Simulation summary

Calculations on FeAsTe (P21/c) with DFT (r2SCAN) yield a formation energy per atom of -0.12 eV/atom. Calculations on TlPbBi (Cmc21) with DFT (r2SCAN) yield a formation energy per atom of -0.05 eV/atom. With DFT (r2SCAN), we obtain for Nb3AlC2 (P63/mmc) a formation energy per atom of -0.64 eV/atom. With DFT (r2SCAN), we obtain for D019 Ni3Sn a formation energy per atom of -0.13 eV/atom. Experimentally, it has a formation enthalpy of -93.8 kJ/mol (LT, 298 K). Calculations on orthorhombic ZnSiN2 with DFT (r2SCAN) yield a formation energy per atom of -0.97 eV/atom. With DFT (r2SCAN), we obtain for Zr4BN3 (Pm-3m) a formation energy per atom of -1.67 eV/atom. With DFT (r2SCAN), we obtain for Lu5Ga3 (P63/mcm) a formation energy per atom of -0.55 eV/atom. With DFT (r2SCAN), we obtain for Sr3ZnNb2O9 (P-3m1) a formation energy per atom of -3.00 eV/atom. Calculations on Mg2Ir5BeB2 (P4/mbm) with DFT (r2SCAN) yield a formation energy per atom of -0.56 eV/atom. Calculations on La3YO6 (R-3) with DFT (r2SCAN) yield a formation energy per atom of -3.73 eV/atom. Calculations on In7GaP8 (F-43m) with r2SCAN+rVV10 yield a formation energy per atom of -0.36 eV/atom. With r2SCAN+rVV10, we obtain for V6AlGe (Pm-3) a formation energy per atom of -0.28 eV/atom. With DFT (r2SCAN), we obtain for Sc6Sn2O (Fm-3m) a formation energy per atom of -1.12 eV/atom. With DFT (r2SCAN), we obtain for B2 TiCo (Pm-3m) a formation energy per atom of -0.41 eV/atom. Experimentally, TiCo (Pm-3m) has a formation enthalpy of -82.6 kJ/mol (298 K, direct synthesis calorimetry). With DFT (r2SCAN), we obtain for alpha-Al2O3 (R-3c) a formation energy per atom of -3.31 eV/atom. In experiments on Al2O3 (R-3c), the formation enthalpy is -1669.8 kJ/mol (α, 298 K). With DFT (r2SCAN), we obtain for Hf2Te (P63/mmc) a formation energy per atom of -0.50 eV/atom. With DFT (r2SCAN), we obtain for AlGeTe3 (P-31m) a formation energy per atom of -0.30 eV/atom. With DFT (r2SCAN), we obtain for V4C3 (Cmmm) a formation energy per atom of -0.58 eV/atom. With DFT (r2SCAN), we obtain for MoN (P63/mmc) a formation energy per atom of -0.50 eV/atom. Experimentally, MoN (phase not stated) has a formation enthalpy of -70 kJ/mol. With DFT (r2SCAN), we obtain for tetragonal Sr2ZnMoO6 a formation energy per atom of -2.59 eV/atom. Calculations on ScCu2Zn4 (I4/mmm) with DFT (r2SCAN) yield a formation energy per atom of -0.24 eV/atom. Calculations on LiSnS2 (R-3m) with DFT (r2SCAN) yield a formation energy per atom of -0.81 eV/atom. With DFT (r2SCAN), we obtain for monoclinic ZnWO4 a formation energy per atom of -2.14 eV/atom. Measurements on it find a formation enthalpy of -293 kcal/mol (298 K). With DFT (r2SCAN), we obtain for Ti6Ge5 (Ibam) a formation energy per atom of -0.71 eV/atom. When it is measured, the formation enthalpy is -772 kJ/mol (give or take 0.052, by the third law with an estimated entropy, at 298 K, by Knudsen effusion mass spectrometry). Calculations on delta-Ni2Si with DFT (r2SCAN) yield a formation energy per atom of -0.53 eV/atom. In the lab, it shows a formation enthalpy of -34.1 kcal/mol, or -0.493 eV/atom (orthorhombic, 298 K). With DFT (r2SCAN), we obtain for ZrCuSiP (P4/nmm) a formation energy per atom of -0.79 eV/atom. Calculations on Sc5O2 (C2/c) with DFT (r2SCAN) yield a formation energy per atom of -1.79 eV/atom. With DFT (r2SCAN), we obtain for Mg3Ga2Se6 (R3) a formation energy per atom of -1.09 eV/atom. Calculations on NaCl-type ScBi with r2SCAN+rVV10 yield a formation energy per atom of -0.86 eV/atom. Calculations on Bi2TeS2 (R3m) with r2SCAN+D4 yield a formation energy per atom of -0.38 eV/atom. With DFT (r2SCAN), we obtain for Ni2PtSi (I4/mcm) a formation energy per atom of -0.49 eV/atom. Calculations on Hf3NiC (Cmcm) with DFT (r2SCAN) yield a formation energy per atom of -0.66 eV/atom.